DFT results

Within PET-OMat-S (machine-learned potential), ordered Hf0.5Ti0.5VN2 in Pmm2, orthorhombic is found to have a volume per atom of 9.9 A^3/atom.
Ge3S2Te4 in P3m1 was studied in MS-PBEl, where its density of states within about 0.2 eV of the Fermi energy equals 0.656 states/eV per atom.
Li2CdSiS2Se2 in Fmm2 was studied in DD-RSH-CAM, where its theoretical band gap equals 3.48 eV.
Within PET-OMat-S (machine-learned potential), Sc2IrCrO8 in Cmmm is found to have a volume per atom of 11.6 A^3/atom.
Within MS1, Cu6PdGe in P-6m2, hexagonal is found to have a density of states within about 0.2 eV of the Fermi energy of 0.286 states/eV per atom.
Within HSE12, SnLa2Br2 in R-3m, rhombohedral (ε_biax = +2% in the (0001) plane) is found to have a theoretical band gap of 0.86 eV.
AgAuLa2Mg4 in Amm2, orthorhombic was studied in PET-MAD-S 1.6 (machine-learned potential), where its volume per atom equals 24.7 A^3/atom.
D022 Al3V (ε_biax = +1% in the (110) plane) was studied in DFT (PBEsol), where its volume per atom equals 14.7 A^3/atom.
Within r2SCAN+rVV10, CdPbSe2 in Pmmn, orthorhombic is found to have an electron effective mass of 0.28 m₀.
Ba3SiSe in Imma, orthorhombic was studied in DFT (PBEsol), where its compression modulus equals 26 GPa.
Al6Ba4O12Se in I-43m, cubic was studied in r2SCAN meta-GGA, where its ΔHf equals -3.30 eV/atom.
Within DFT (PBEsol), Ag3Ca3As2Sb in P-62m, hexagonal is found to have a volume per atom of 21.6 A^3/atom.
Within r2SCAN meta-GGA, TbKCs2Cl6 in Fm-3m, cubic is found to have a highest spin magnetic moment among all atomic sites of 5.807 Bohr magnetons.
ordered Rb0.5K0.5AgTe in P-3m1, trigonal was studied in PET-MAD-S 1.6 (machine-learned potential), where its ΔHf equals -0.80 eV/atom.
Pb4SnS5 in R-3m was studied in r2SCAN meta-GGA (remark: doubtful), where its orientationally averaged effective hole mass (harmonic average) equals 0.125 m₀.
Zr3S2Se2Te2 in P3m1 was studied in rev-vdW-DF2, where its density of states within about 0.2 eV of the Fermi energy equals 0.255 states/eV per atom.
Pb4GeTe5 in R-3m, rhombohedral was studied in DFT (PBEsol), where its ΔHf equals -0.31 eV/atom.
Co3Pd4Ni in Pmm2 was studied in PET-OMat-S (machine-learned potential), where its compression modulus equals 160 GPa.
Within DFT-LDA, FeRbCl3 in Pm-3m, cubic is found to have a magnetic moment of 0.00 Bohr magnetons per atom.
Within DFT (PBEsol), Sn2Si5C in I-4, tetragonal (ε_biax = +1.2% in the (001) plane) is found to have a strain energy per atom of 2.410 meV/atom and a mean in-plane normal stress in the tension-positive convention of 1.632 GPa.
In2Ni3 in P-3m1, trigonal (with the lattice vectors of Au3In2) was studied in TPSS, where its magnetic moment equals 0.19 Bohr magnetons per atom.
Within HSE06 hybrid DFT, AgPd2Mg in F-43m, cubic is found to have a volume per atom of 16.2 A^3/atom.
Within mBEEF, 4H-Ag in P63/mmc (-3% uniaxial strain along [0001]) is found to have a volume per atom of 17.3 A^3/atom. Experimentally, unstrained Ag (P63/mmc) has a volume of 18.04 Å³/atom (diffraction).
Within v2-sregTM, NiPd2Sn2Co3 in P-4m2, tetragonal is found to have a density of states within about 0.2 eV of the Fermi energy of 0.736 states/eV per atom, a spin polarization around the Fermi energy of -38.98 % and a highest spin magnetic moment among all atomic sites of 1.620 Bohr magnetons.
TaCu6Al5 in Cmmm was studied in DFT (PBEsol), where its volume per atom equals 13.3 A^3/atom.
Within PBEsol+SOC, Al2MnGe in Cmcm, orthorhombic (spin-unpolarized) (remark: doubtful: the average over energy may be far from the value at the Fermi level itself, and can even change the other way) is found to have a density of states within about 0.4 eV of the Fermi energy of 0.593 states/eV per atom.
Bi4Ti in Ibam, orthorhombic was studied in HSE06+D3(BJ), where its volume per atom equals 26.1 A^3/atom.
Within PBE0@PBE, TeI4 in I41/amd (+0.75% uniaxial strain along [001]) is found to have a theoretical minimum direct band gap of 3.108 eV.
wurtzite AlN in P63mc (+3.38% shear strain between [11-20] and [1-100]) was studied in HSE06 hybrid DFT, where its theoretical minimum direct band gap equals 5.609 eV, its orientationally averaged effective hole mass (harmonic average) equals 0.685 m₀, its strain energy per atom equals 4.932 meV/atom and its shearing stress equals 4.494 GPa. When unstrained AlN (P63mc) is measured, the band gap is 6.23 eV (300 K).
ordered Mg0.4Cd0.6S0.8Se0.2 in Imm2, orthorhombic (with the lattice vectors of Mg2Zn3S4Se) was studied in r2SCAN meta-GGA, where its electron effective mass equals 0.23 m₀.
Within r2SCAN meta-GGA, Zn3Sn2S3Se2 in R3m, rhombohedral is found to have a density of states within about 0.2 eV of the Fermi energy of 0.114 states/eV per atom.
Within HSE06 hybrid DFT, AlFe2V in P4/mmm, tetragonal is found to have a theoretical band gap of 0.00 eV.